Calculated properties

Task: estimate the DFT (r2SCAN) result for PtYCa (space group P-62m).
Answer: formation energy per atom -0.85 eV per atom

Q: What does r²SCAN+rVV10 give for Tl2Zr2S5 (space group C2/c)?
A: The formation energy per atom is -1.32 eV per atom.

Task: estimate the r²SCAN+rVV10 result for BiNd2Rb3Se6 (space group C2/m).
Answer: formation energy per atom -1.65 eV per atom

Q: What does DFT (r2SCAN) give for Ni2Zr3Si4 (space group C2/m)?
A: The formation energy per atom is -0.88 eV per atom.

Task: estimate the DFT (r2SCAN) result for YCoNiB2 (space group I-4m2).
Answer: formation energy per atom -0.51 eV per atom

Task: estimate the DFT (r2SCAN) result for Ti3CoBe8 (space group R3m).
Answer: formation energy per atom -0.27 eV per atom

Q: What does r²SCAN+U give for Cr2Ca2O7 (space group P-1)?
A: The formation energy per atom is -2.50 eV per atom.

Q: What does r²SCAN+rVV10 give for Sc3C2 (space group R-3m)?
A: The formation energy per atom is -0.59 eV per atom.

Q: What does DFT (r2SCAN) give for CrBiO4Cl (space group C2/m)?
A: The formation energy per atom is -1.59 eV per atom.

Q: What does r²SCAN+U give for FeMnCoO4 (space group P4_122)?
A: The formation energy per atom is -1.70 eV per atom.

Q: What does r²SCAN+rVV10 give for MgAc6Ge2S14 (space group P3)?
A: The formation energy per atom is -2.00 eV per atom.

Task: estimate the DFT (r2SCAN) result for ZnCaNa2As2 (space group Pmc2_1).
Answer: formation energy per atom -0.84 eV per atom

Q: What does r²SCAN+U give for FeHfS3O12 (space group Cc)?
A: The formation energy per atom is -1.99 eV per atom.

Q: What does DFT (r2SCAN) give for GaZn3Cu6 (space group P2_1/m)?
A: The formation energy per atom is -0.09 eV per atom.

Task: estimate the r²SCAN+rVV10 result for Sn2RbCsSb2 (space group P3m1).
Answer: formation energy per atom -0.44 eV per atom

Task: estimate the r²SCAN+rVV10 result for SbPoBr (space group P3m1).
Answer: formation energy per atom -0.35 eV per atom

Q: What does r²SCAN+U give for RbCr(C2O4)2·2H2O (space group C2/m)?
A: The formation energy per atom is -1.46 eV per atom.

Q: What does r²SCAN+rVV10 give for YRbPo2 (space group R-3m)?
A: The formation energy per atom is -1.38 eV per atom.

Q: What does r²SCAN+rVV10 give for Ba3La2PuTe6 (space group C2/m)?
A: The formation energy per atom is -1.88 eV per atom.

Task: estimate the r²SCAN+rVV10 result for PtAg2NaCl8 (space group P2/m).
Answer: formation energy per atom -0.90 eV per atom

Q: What does DFT (r2SCAN) give for Al9Ni3Y (space group R32)?
A: The formation energy per atom is -0.55 eV per atom.
Experiment gives it a formation enthalpy of -611 kJ/mol (high-temperature direct synthesis calorimetry).

Task: estimate the DFT (r2SCAN) result for WYO4Br (space group P-1).
Answer: formation energy per atom -2.75 eV per atom

Task: estimate the DFT (r2SCAN) result for Al3Er2Si2 (space group C2/m).
Answer: formation energy per atom -0.58 eV per atom

Task: estimate the DFT (r2SCAN) result for AmSrRaSbO6 (space group P-1).
Answer: formation energy per atom -2.68 eV per atom

Task: estimate the DFT (r2SCAN) result for Al7InSr2 (space group P-4m2).
Answer: formation energy per atom -0.27 eV per atom

Q: What does DFT (r2SCAN) give for Sc3Al3C (space group Fd-3m)?
A: The formation energy per atom is -0.54 eV per atom.

Q: What does DFT (r2SCAN) give for Rh4YLa (space group F-43m)?
A: The formation energy per atom is -0.72 eV per atom.

Q: What does DFT (r2SCAN) give for CoGeSe (space group P2_1)?
A: The formation energy per atom is -0.23 eV per atom.

Task: estimate the r²SCAN+U result for PuMnMg2O6 (space group R3).
Answer: formation energy per atom -2.74 eV per atom

Q: What does DFT (r2SCAN) give for Rh3CoFe4 (space group P4/mmm)?
A: The formation energy per atom is -0.22 eV per atom.

Q: What does DFT (r2SCAN) give for Ir2RhScB2 (space group Cmmm)?
A: The formation energy per atom is -0.70 eV per atom.

Q: What does DFT (r2SCAN) give for GaZr2Y2Sb (space group I4mm)?
A: The formation energy per atom is -0.72 eV per atom.